1. orthorhombic CGeSi4(1 0 0) (Imm2), 7.2 Å thin film: DFT-LDA work function 5.0 eV
2. anti-NiAs-type NbN: DFT (PBE) lattice constant a 2.982 Å, lattice constant c 5.566 Å, density 8.282 g/cm³, mean distance to the nearest neighbour 2.214 Å, shortest distance between two atoms 2.214 Å; vs experimental value: a = 2.967, c = 5.547 Å (δ', anti-NiAs type); NbN (B1 (NaCl), Fm-3m): density = 8.43 g/cm³
3. monoclinic Ga2NbSbO8 (Cm), Sn_Ga (site 2 of 2), substitution level 1/8: r2SCAN+rVV10 substitution energy 2.1 eV
4. rhombohedral Si2CGe(11-20) (R3m), 6.7 Å thin film: DFT (PBEsol) surface energy 0.7 J/m²
5. orthorhombic Pt2Ge3 (Pnma): DFT (PBEsol) lattice constant a 16.40 Å, lattice constant b 3.404 Å, lattice constant c 6.205 Å, density 11.66 g/cm³, mean distance to the nearest neighbour 2.496 Å, shortest distance between two atoms 2.480 Å
6. ZnCdCr4S8 (F-43m): BLYP magnetic moment 0.9 μB per atom
7. monoclinic SnPtSe4 (P2/m), nanosheet, 1L: PBE+D3(BJ) cleavage energy 0.5 J/m²
8. hexagonal WN (P63/mmc): DFT (PBEsol) density of states within about 0.4 eV of the Fermi level 0.342 states/eV per atom
9. monoclinic Hf2TiS6 (C2/m), nanosheet, 2-layer-thick film: DFT (PBE) computed smallest direct gap 0.630 eV
10. orthorhombic Si5C (Imm2): SCAN computed band gap 0.0 eV
11. rock-salt TiN(0 0 1), 12.7 Å thin film: DFT (PBEsol) computed band gap 0.0 eV; vs experimental value: bulk TiN (rock-salt (B1), Fm-3m): band gap = 0 eV (a metal, no gap)
12. 1T-HfSe2, nanosheet, 3-layer-thick film: PBE+D3(BJ) cleavage energy 0.5 J/m²
13. rhombohedral HgMgTe2(11-20) (R3m), 6.9 Å thin film: DFT-LDA ionization energy 5.5 eV
14. monoclinic In3TeSeS (Cm), nanosheet, 1L: HSE06 hybrid DFT (remark: doubtful) ionization energy 6.3 eV
15. monoclinic InScAl2O6 (P21/c): DFT (PBE) volume 11 Å³ per atom
16. PrCoMnSi2 (I-4m2): PET-OMat-S (machine-learned potential) lowest optical phonon at the zone centre (negative if imaginary) 151.5 cm⁻¹
17. RuNi, (110)-oriented film, slab thickness ca. 9 Å, Miller indices {100} in the underlying cubic lattice, W substitution at the outermost Ru positions: DFT (PBEsol) work function 4.8 eV
18. monoclinic GeP: rev-vdW-DF2 computed smallest direct gap 0.412 eV; vs experimental value: band gap = 0.9 eV
19. Ti3W3Al2C4 (P-3m1): SevenNet-0 (machine-learned potential) bulk modulus 176 GPa
20. tetragonal CaLi2(1 0 0) (I4/mmm), 9.5 Å thin film: DFT (PBEsol) work function 3.0 eV
21. trigonal NbWSSe3 (P3m1), I_S, substitution level 1/4: PBE+D3(BJ) lattice constant a 3.330 Å, lattice constant c 12.61 Å, mean distance from the doped site to its 3 nearest neighbours 2.755 Å, change in volume per atom 1.741 %
22. trigonal Ga6PN2As3 (P31m): PET-OMat-S (machine-learned potential) bulk modulus 81 GPa
23. CoNiAl2 (P21), (001) surface, 13.7 Å film: r2SCAN meta-GGA surface energy 2.7 J/m²
24. rock-salt ScN: DFT (PBEsol) density of states within about 0.2 eV of the Fermi level 0.031 states/eV per atom
25. tetragonal PtCoAl (I4mm): DFT-LDA density of states within about 0.2 eV of the Fermi level 0.985 states/eV per atom, mean Fermi velocity 3.110 10⁵ m/s, largest spin moment on one atom 0.000 μB
26. trigonal HfZrTiN3 (P3m1), vanadium-on-zirconium substitution, substitution level 1/4: PET-OMat-S (machine-learned potential) substitution energy 1.8 eV
27. orthorhombic Ba2ZnN2 (Immm), C_N, doped with 10% carbon and biaxially strained by -1% in the (100) plane: DFT (PBEsol) net spin moment of the cell 1 μB, largest spin moment on one atom 0.296 μB
28. trigonal HfMoCN(11-20) (P3m1), 6.0 Å thin film: DFT (PBE) work function 3.9 eV
29. triclinic Ta2NbWO8 (P-1): DFT (PBE) (remark: doubtful: the cell and its end members may not have kept one structure) energy of mixing from Nb3WO8 and Ta3WO8 in the C2/m structure -7.270 meV/atom
30. orthorhombic VWSi4(0 1 0) (Cmmm), 11.7 Å thin film: DFT (PBEsol) work function 4.4 eV
31. 1T-HfS2 (P-3m1): optB86b-vdW hole mass (harmonic mean over directions) 0.630 m_e
32. trigonal CdZnTe2(11-20) (P3m1), 6.6 Å thin film: PBE0@PBE ionization energy 6.3 eV